Calculated properties

In the lab, Mn2SiO4 (Pnma) shows a = 10.599, b = 6.253, c = 4.901 Å (neutron powder diffraction, on the paper's own axes). At the AM05 level, tephroite (Mn₂SiO₄) shows a lattice constant a of 10.504 Å, a lattice constant b of 6.219 Å and a lattice constant c of 4.886 Å.
At the HSEsol level, scheelite-type EuWO₄ shows a volume of 14.1 Å³/atom.
In experiments on Na2In2GeS6 (Cc), the volume is 25.07 Å³/atom (293 K, diffraction). At the SCAN level, Na2In2GeS6 (space group Cc) shows a volume of 25.4 Å³/atom.
In the lab, Bi (R-3m) shows a shear modulus of 12 GPa, a Young's modulus of 31.7 GPa (in tension), a Poisson's ratio of 0.33 (isotropic), a C11 of 63.5 GPa (single crystal, 300 K), a C12 of 24.4 GPa (single crystal, ultrasonic pulse echo) and a C13 of 24.5 GPa (trigonal, single crystal, 293 K, ultrasonic). According to rVV10, rhombohedral Bi (space group R-3m) has an isotropic shear modulus of 14.6 GPa, an isotropic Young's modulus of 38.1 GPa, an isotropic Poisson's ratio of 0.309, an elastic constant C11 of 70.3 GPa, an elastic constant C12 of 23.3 GPa and an elastic constant C13 of 23.0 GPa.
Experiment gives AgI (P63mc) a band gap of 2.8 eV (wurtzite, 300 K). At the DD-RSH-CAM with spin-orbit coupling level, β-AgI (space group P63mc) (on the r2SCAN+rVV10 structure) shows a computed band gap of 3.28 eV.
When MgI2 (P-3m1) is measured, the cohesive energy is 180 kcal/mol. At the diffusion Monte Carlo level, CdI2-type MgI₂ (after r2SCAN+rVV10 structural relaxation) shows a cohesive energy of 2.68 eV per atom.
According to HSEsol, La2O2(SO4) (space group C2/c) has a volume of 13.3 Å³/atom.
According to PBE+U, monoclinic Bi₂Mo₃O₁₂ (space group #14) (remark: of the electrons alone, at long wavelengths) has a refractive index of 2.28 and a birefringence of 0.163.
In the lab, Ca5(BO3)3F (Cm) shows a volume of 12.59 Å³/atom (diffraction). At the r2SCAN+D3 level, monoclinic Ca₅(BO₃)₃F (space group #8) shows a volume of 12.4 Å³/atom.
In experiments on HgCr2S4 (Fd-3m), a = 10.237 Å (spinel). At the BLYP level, cubic HgCr₂S₄ (space group #227) shows a lattice constant a of 10.543 Å.
At the DFT (r2SCAN) level, monoclinic FePS₃ (space group #12) shows a formation energy of -0.41 eV/atom.
Experiment gives TiAl (γ, P4/mmm) a bulk modulus of 110 GPa (298 K). At the OFR2 level, gamma-TiAl (space group #123) shows a bulk modulus of 123 GPa.
When NaVO3 (C2/c) is measured, the formation enthalpy is -1145 kJ/mol (monoclinic, 298 K). According to PET-OMATPES (a learned potential that was trained on r2SCAN), at its own relaxed structure and not DFT's, α-NaVO₃ (space group #15) has a formation energy of -2.45 eV/atom.
In experiments on NbBr5 (phase not stated), the formation enthalpy is -131.53 kcal/mol (298 K). According to LAK, NbBr5 (space group P-1) has a formation energy of -1.01 eV/atom.
At the SCAN level, hexagonal BaMnO₃ (space group #186) shows a formation energy of -2.68 eV/atom.
In the lab, YVO4 (I41/amd) shows a = 7.105, c = 6.29 Å (wakefieldite). According to LAK, wakefieldite (YVO₄) has a lattice constant a of 7.168 Å and a lattice constant c of 6.341 Å.
Experimentally, VPt3 (I4/mmm) has a formation enthalpy of -110 kJ/mol (direct synthesis calorimetry at 1473 K). According to r2SCAN, corrected for spin-orbit coupling, D022 VPt₃ has a formation energy of -0.50 eV/atom.
As measured, PbBr2 (Pnma) has a formation enthalpy of -278.7 kJ/mol (standard enthalpy quoted from a thermochemical table). According to optB86b-vdW, cotunnite-type PbBr₂ has a formation energy of -0.93 eV/atom.
In experiments on AlSb (F-43m), a = 6.136 Å (zincblende, 298 K). At the B3LYP level, cubic AlSb (space group #216) shows a lattice constant a of 6.243 Å.
Experiment gives SeO2 (P42/mbc) a = 8.335, c = 5.06 Å (173 K, diffraction). At the vdW-DF-cx level, SeO2 (space group P42/mbc) shows a lattice constant a of 8.289 Å and a lattice constant c of 5.098 Å.
Experimentally, NaVSi2O6 (C2/c) has a volume of 10.70 Å³/atom (diffraction). According to DFT (PBEsol), monoclinic NaVSi₂O₆ (space group #15) has a volume of 10.6 Å³/atom.
Measurements on CsPbI3 (Pnma) find a volume of 47.46 Å³/atom (295 K, diffraction). According to r2SCAN+D3, gamma-CsPbI₃ has a volume of 47.4 Å³/atom.
Experimentally, Zn3P2S8 (P-4n2) has a band gap of 3.12 eV (optical). At the hybrid DFT (HSE06) level, tetragonal Zn₃P₂S₈ (space group #118) shows a computed band gap of 3.56 eV.
Experimentally, CsYZnSe3 (Cmcm) has a band gap of 2.41 eV (orthorhombic, single crystal, (010) face). According to optB86b-vdW, orthorhombic CsYZnSe₃ (space group #63) has a computed least direct gap of 2.10 eV.